{"formula": "Pd2Au3", "sg": "Cmcm", "xc": "r2SCAN", "bulk modulus [GPa]": 164}
{"formula": "potassium tetrachloroplumbate(II) (K2PbCl4)", "sg": "Pbam", "xc": "GW (G₀W₀@r2SCAN)", "theoretical bandgap energy [eV]": 5.81}
{"formula": "Ca2WMoO8", "sg": "I-4", "xc": "AFQMC on the volume (with the RPA's size correction)", "volume from auxiliary-field quantum Monte Carlo [Å3/atom]": 12.93, "AFQMC volume correction [%]": -0.3}
{"formula": "Rb6Li2MnW6O24·12H2O", "sg": "R-3m", "xc": "r2SCAN+U+rVV10", "ρ [g/cc]": 4.28, "ΔE vs. competing phases [meV atom⁻¹]": 12}
{"formula": "Ba2Bi2O5(100) slab", "sg": "P21/c", "xc": "r2SCAN", "VBM depth below vacuum [eV]": 5.00}
{"formula": "pyrochlore Lu2Mn2O7", "xc": "HSE06 fit to orders, Monte Carlo", "TC (HSE06, energy mapping) [K]": 48}
{"formula": "aluminum(III) oxide (Al2O3)", "sg": "Cmc21", "xc": "r2SCAN", "shear modulus μ [GPa]": 48, "Young modulus [GPa]": 123, "measured": "Al2O3 (phase not stated): shear modulus = 154 GPa (ceramic), Young's modulus = 370 GPa (ceramic)"}
{"formula": "ZrCoSn", "sg": "P-62m", "case": "double counting: fixed, kelvin: 600", "xc": "r2SCAN+DMFT at 600 K with a fixed double counting, paramagnetic", "DMFT-calculated electronic gap of the paramagnet [eV]": 0.0}
{"formula": "HfVI6", "sg": "P-31m", "xc": "r2SCAN+U", "shear modulus μ [GPa]": 4, "Young modulus [GPa]": 11}
{"formula": "β-K2SO4-type dipotassium selenate(210) slab", "xc": "r2SCAN", "surface energy γ [J m⁻²]": 0.33}
{"formula": "Li2CaGeO4", "sg": "I-42m", "xc": "HSE06", "theoretical direct gap Eg^dir [eV]": 6.23, "theoretical band gap with SOC [eV]": 6.17}
{"formula": "MnAlB(10-1) slab", "sg": "C2/m", "xc": "r2SCAN", "surface energy γ [J m⁻²]": 1.89}
{"formula": "Cu2In2Se3S", "sg": "C2", "xc": "a fit to the RPA's screening (on r2SCAN's bands)", "screening parameter [Å⁻¹]": 1.19}
{"formula": "AuInI4(123) slab", "sg": "I-4", "xc": "r2SCAN+rVV10", "surface energy γ [J m⁻²]": 0.20}
{"formula": "Ga2SiSe", "sg": "I-42d", "xc": "HSE06", "theoretical direct gap Eg^dir [eV]": 1.92, "theoretical band gap with SOC [eV]": 1.69}
{"formula": "SrHgO2", "sg": "R-3m", "xc": "AFQMC on cohesion (with the RPA's size correction)", "cohesive energy from auxiliary-field quantum Monte Carlo [eV/atom]": 3.78, "fraction of the cohesive energy due to electron correlation [%]": 47.3}
{"formula": "famatinite-type Cu3SbSe4", "xc": "r2SCAN", "formation energy [eV/atom]": -0.23, "measured": "formation enthalpy = -178.6 kJ/mol (powder, 298 K, EMF)"}
{"formula": "L21 Fe2TiGa(311) slab", "xc": "r2SCAN", "surface energy γ [J m⁻²]": 1.84}
{"formula": "Hg2CdZnS4", "sg": "I-42m", "xc": "r2SCAN+rVV10", "volume [Å3/atom]": 23.7}
{"formula": "Sc2Ni12P7", "sg": "P-6", "xc": "r2SCAN", "volume [Å3/atom]": 11.7, "measured": "volume = 12.20 Å³/atom (295 K, diffraction)"}
{"formula": "Tc3Pt", "sg": "P63/mmc", "xc": "r2SCAN", "formation energy [eV/atom]": -0.31}
{"formula": "Al2VO5", "sg": "Cmcm", "xc": "r2SCAN+U", "formation energy [eV/atom]": -3.01}
{"formula": "defect chalcopyrite HgGa2S4", "sg": "I-4", "xc": "derived from r2SCAN and from the RPA on formation and cohesion (on r2SCAN's orbitals)", "random-phase approximation energy of formation relative to the DFT value [eV/atom]": -0.023}
{"formula": "LiSrAs", "sg": "Pnma", "xc": "AFQMC on cohesion (with the RPA's size correction)", "cohesive energy from auxiliary-field quantum Monte Carlo [eV/atom]": 3.24, "fraction of the cohesive energy due to electron correlation [%]": 39}
{"formula": "MgGa2GeN4", "sg": "Pmn21", "xc": "r2SCAN", "volume [Å3/atom]": 11.5}
{"formula": "PdCu3Au4(102) slab", "sg": "P4/mmm", "xc": "r2SCAN", "work function φ [eV]": 4.85}
{"formula": "HfMoN2", "sg": "P63/mmc", "xc": "HSE06", "volume [Å3/atom]": 11.0}
{"formula": "SrCo4B4", "sg": "P42/n", "xc": "r2SCAN", "formation energy [eV/atom]": -0.25}
{"formula": "ScV2O6", "sg": "Cm", "xc": "HSE06", "theoretical direct gap Eg^dir [eV]": 2.15, "ρ [g/cc]": 3.29, "ΔE vs. competing phases [meV atom⁻¹]": 27}
{"formula": "Al8BiAs7", "sg": "F-43m", "xc": "r2SCAN+rVV10", "formation energy [eV/atom]": -0.49}
{"formula": "Sc2Mn12GaGe11", "sg": "P-6m2", "xc": "r2SCAN", "bulk modulus [GPa]": 135}
{"formula": "Ni2O(PO4)", "sg": "I41/amd", "xc": "r2SCAN", "volume [Å3/atom]": 10.3}